DFT results

Calculations on InK2O4Sc [P-6m2] (SL with (m, n) = (2, 2)) with HSE06 yield a theoretical electronic band gap of 4.02 eV.
With PBEsol, we obtain for In2NiPdPt2Y2 [P3m1] (SL with (m, n) = (1, 1)) an electronic DOS in a window of about ±0.4 eV centered on the Fermi energy of 0.569 states/eV per atom.
Calculations on K2NbO6Ta [R3m] (SL with (m, n) = (2, 2)) with HSE06 (remark: doubtful) yield a hole conductivity effective mass (directional harmonic mean) of 1.635 m0.
With SevenNet-l3i5 (machine-learned potential), we obtain for NbVC2 [P4/mmm] (1 + 1 superlattice) an enthalpy of formation of -0.39 eV/atom.
With MACE-MPA-0 (machine-learned potential), we obtain for CoGeNb [Pnma] an enthalpy of formation of -0.46 eV/atom.
With HSE06, we obtain for Pd3Pt3Cu4 [P2/m] (1 + 1 superlattice) an enthalpy of formation of -0.09 eV/atom.
Calculations on tetragonal lead titanate [P4mm] with BLYP yield an atomic volume of 14.9 A^3/atom. When it is measured, the volume is 12.67 Å³/atom (158 K, diffraction).
Calculations on Au4PdSr [P-6m2] with PET-MAD-S 1.6 (machine-learned potential) yield a G_VRH of 32.25 GPa, an isotropic Young's modulus in the Voigt–Reuss–Hill (VRH) scheme of 87.43 GPa, a c11 of 130.3 GPa, a c12 of 75.51 GPa, a c13 of 83.08 GPa and a c33 of 175.3 GPa.
Calculations on CuGeLiSe3 [P1] (SL with (m, n) = (1, 1)) with HSE12s yield a theoretical electronic band gap of 1.28 eV.
Calculations on a two-dimensional (2D) nanosheet of S2SnZn (bilayer, 0° twist, S atop S) with TASK yield an electronic DOS in a window of about ±0.2 eV centered on the Fermi energy of 0.239 states/eV per atom.
Calculations on BaO2Sr [P-3m1] (SL with (m, n) = (2, 2)) with r2SCAN yield a compression modulus of 82 GPa.
With MACE-MPA-0 (machine-learned potential), we obtain for GeP2Sb2SiZn2 [P1] (SL with (m, n) = (2, 2)) an enthalpy of formation of -0.11 eV/atom.